We ran HSE06 hybrid DFT on Cu substituting for Mg (site 1 of 2) in Mg2Cd3S5 [R3m] (1 in 8) and found that its theoretical largest energy gap near the Fermi level is 1.388 eV, its theoretical E_LUMO − E_HOMO is 1.116 eV, its cell spin magnetic moment is 1 Bohr magnetons and its largest local magnetic moment (spin contribution) is 0.581 Bohr magnetons.

When cubic BeZn3Se4 [P-43m] is calculated with HSE06 hybrid DFT, the theoretical largest energy gap near the Fermi level is 3.004 eV and the theoretical E_LUMO − E_HOMO is 3.004 eV.

When the neutral P vacancy in hexagonal Ca3AsP2 [P-62m] (36-atom simulation cell) is calculated with HISS, the theoretical largest energy gap near the Fermi level is 0.832 eV, the cell spin magnetic moment is 1 Bohr magnetons and the largest local magnetic moment (spin contribution) is 0.095 Bohr magnetons.

When substitutional K on the Rb site in orthorhombic RbSn2Br5 [Fmmm] (1 out of 4) is calculated with DD-RSH-CAM, the theoretical largest energy gap near the Fermi level is 3.834 eV and the theoretical E_LUMO − E_HOMO is 3.834 eV. Experimentally, undoped RbSn2Br5 (I4/mcm) has a band gap of 3.08 eV (powder, diffuse reflectance).

When roquesite (CuInS2) is calculated with r²SCAN+rVV10, the theoretical largest energy gap near the Fermi level is 0.361 eV and the theoretical E_LUMO − E_HOMO is 0.361 eV. In the lab, CuInS2 (I-42d) shows a band gap of 1.5 eV (optical absorption and thermoreflectance).

When substitutional Ba on the Rb site in tetragonal RbLiTe [P4/nmm] (1 out of 16) is calculated with HSE06 hybrid DFT, the theoretical largest energy gap near the Fermi level is 2.827 eV and the largest local magnetic moment (spin contribution) is 0.008 Bohr magnetons.

When a neutral Bi vacancy in a sheet of BiSeBr (36-atom cell) is calculated with HSE12s, the theoretical largest energy gap near the Fermi level is 1.263 eV, the theoretical E_LUMO − E_HOMO is 0.879 eV, the cell spin magnetic moment is 3 Bohr magnetons and the largest local magnetic moment (spin contribution) is 0.544 Bohr magnetons.

When a neutral Y antisite on the Sc site (site 3 of 5) in monoclinic Y3Sc5N8 [Pm] (32-atom simulation cell) is calculated with PBEsol0, the theoretical largest energy gap near the Fermi level is 1.502 eV and the theoretical E_LUMO − E_HOMO is 1.502 eV.

When Cd5Zn3S6Te2 [R3m] is calculated with HSE06 hybrid DFT, the theoretical largest energy gap near the Fermi level is 0.397 eV and the theoretical E_LUMO − E_HOMO is 0.397 eV.

We ran HSE06 hybrid DFT on substitutional P on the As site in orthorhombic RbAu2AsS4 [I222] (1 out of 4) and found that its theoretical largest energy gap near the Fermi level is 2.353 eV and its theoretical E_LUMO − E_HOMO is 2.353 eV.

We ran HSE06 hybrid DFT on the neutral N vacancy (site 3 of 6) in monoclinic Ga2AlN3 [Pm] (24-atom simulation cell) and found that its theoretical largest energy gap near the Fermi level is 2.162 eV and its theoretical E_LUMO − E_HOMO is 0.000 eV. Measurements on Ga2AlN3 (alloy, P63mc) find a band gap of 4.09 eV (film, photoluminescence peak).

We ran B1WC on tetragonal In2Al3Sb5 [I-4m2] and found that its theoretical largest energy gap near the Fermi level is 1.268 eV and its theoretical E_LUMO − E_HOMO is 1.268 eV.

When a neutral Ru antisite on the Li site (8-fold site) in rhombohedral Li4RuH6 [R-3c] (44-atom simulation cell) is calculated with r²SCAN+SOC, the theoretical largest energy gap near the Fermi level is 0.406 eV and the theoretical E_LUMO − E_HOMO is 0.257 eV.

We ran HSE06 hybrid DFT on substitutional In on the Hg site (site 1 of 2) in monoclinic HgZnTe2 [P2] (1 out of 6) and found that its theoretical largest energy gap near the Fermi level is 0.796 eV and its theoretical E_LUMO − E_HOMO is 0.000 eV.

We ran vdW-DF3-opt1 on Cd6ZnS4Se3 [R3m] and found that its theoretical largest energy gap near the Fermi level is 0.483 eV and its theoretical E_LUMO − E_HOMO is 0.483 eV.

When substitutional Cl on the O site (next to 5 Li and 1 Ru) in monoclinic Li3RuO4 [P2/c] (1 out of 16) is calculated with GW (G0W0 from r²SCAN), the theoretical largest energy gap near the Fermi level is 1.858 eV and the theoretical E_LUMO − E_HOMO is 1.858 eV.

We ran HSE06 hybrid DFT on B5N3As2 [Cm] and found that its theoretical largest energy gap near the Fermi level is 0.762 eV and its theoretical E_LUMO − E_HOMO is 0.762 eV.

We ran HSE06 hybrid DFT on Sn5Si7 [Pmm2] and found that its theoretical largest energy gap near the Fermi level is 0.344 eV and its theoretical E_LUMO − E_HOMO is 0.344 eV.

We ran HSEsol on NaSrBO3 [P21/c] and found that its theoretical largest energy gap near the Fermi level is 5.535 eV and its theoretical E_LUMO − E_HOMO is 5.535 eV.

We ran LDA+U on orthorhombic Al4TiGeO10 [Amm2] and found that its theoretical largest energy gap near the Fermi level is 3.528 eV and its theoretical E_LUMO − E_HOMO is 3.528 eV.

When orthorhombic In2PAs [Pmm2] is calculated with r2SCAN meta-GGA, the theoretical largest energy gap near the Fermi level is 0.483 eV and the theoretical E_LUMO − E_HOMO is 0.483 eV.

When a neutral Sr interstitial in NaSr4B3N6 [Im-3m] (28-atom cell) is calculated with HSE06 hybrid DFT, the theoretical largest energy gap near the Fermi level is 1.688 eV and the theoretical E_LUMO − E_HOMO is 1.005 eV.

We ran HSE06 hybrid DFT on substitutional S on the O site in orthorhombic RbLiO [Pnma] (1 out of 8) and found that its theoretical largest energy gap near the Fermi level is 3.650 eV and its theoretical E_LUMO − E_HOMO is 3.650 eV.

When a 2D sheet of VPt3S4Se4 is calculated with r2SCAN meta-GGA, the theoretical largest energy gap near the Fermi level is 0.401 eV and the theoretical E_LUMO − E_HOMO is 0.401 eV.

We ran HSEsol on a neutral H interstitial in V2O5 [Fdd2] (28-atom cell) and found that its theoretical largest energy gap near the Fermi level is 2.380 eV, its theoretical E_LUMO − E_HOMO is 1.930 eV, its cell spin magnetic moment is 1 Bohr magnetons and its largest local magnetic moment (spin contribution) is 0.744 Bohr magnetons. In experiments on undoped V2O5 (orthorhombic Pmmn), the optical gap is 2.08 eV (powder, 300 K, UV-vis diffuse reflectance).

When orthorhombic Ga5AlAs4Sb2 [Pmm2] is calculated with HSE06 hybrid DFT, the theoretical largest energy gap near the Fermi level is 1.029 eV and the theoretical E_LUMO − E_HOMO is 1.029 eV.

We ran HSE06 hybrid DFT on a neutral interstitial Li atom in monoclinic RbScCr2O8 [C2/m] (36-atom simulation cell) (remark: doubtful) and found that its theoretical largest energy gap near the Fermi level is 2.390 eV.

When trigonal Ca2MgS3 [P-3m1] is calculated with PBEsol+D3(BJ), the theoretical largest energy gap near the Fermi level is 2.398 eV and the theoretical E_LUMO − E_HOMO is 2.398 eV.

When a neutral Al antisite on the In site in tetragonal In2GaAl2N5 [I-4m2] (50-atom simulation cell) is calculated with HSE06 hybrid DFT, the theoretical largest energy gap near the Fermi level is 2.239 eV and the theoretical E_LUMO − E_HOMO is 2.239 eV.

We ran DD-PBE0 on substitutional Ba on the K site in cubic Cs2KRhF6 [Fm-3m] (1 out of 4) and found that its theoretical largest energy gap near the Fermi level is 4.543 eV, its theoretical E_LUMO − E_HOMO is 0.000 eV, its cell spin magnetic moment is 1 Bohr magnetons and its largest local magnetic moment (spin contribution) is 0.282 Bohr magnetons.

We ran DFT (PBEsol) on a neutral Zr vacancy (next to 4 S and 2 Se) in a sheet of Zr3S2Se4 (27-atom cell) and found that its theoretical largest energy gap near the Fermi level is 1.256 eV and its theoretical E_LUMO − E_HOMO is 1.256 eV.

We ran rev-vdW-DF2 on substitutional Sn on the Zn site (site 1 of 2) in 4H-ZnS (25% Sn doping) and found that its theoretical largest energy gap near the Fermi level is 0.475 eV and its theoretical E_LUMO − E_HOMO is 0.475 eV. Experimentally, undoped ZnS (4H, P63mc) has a band gap of 3.85 eV.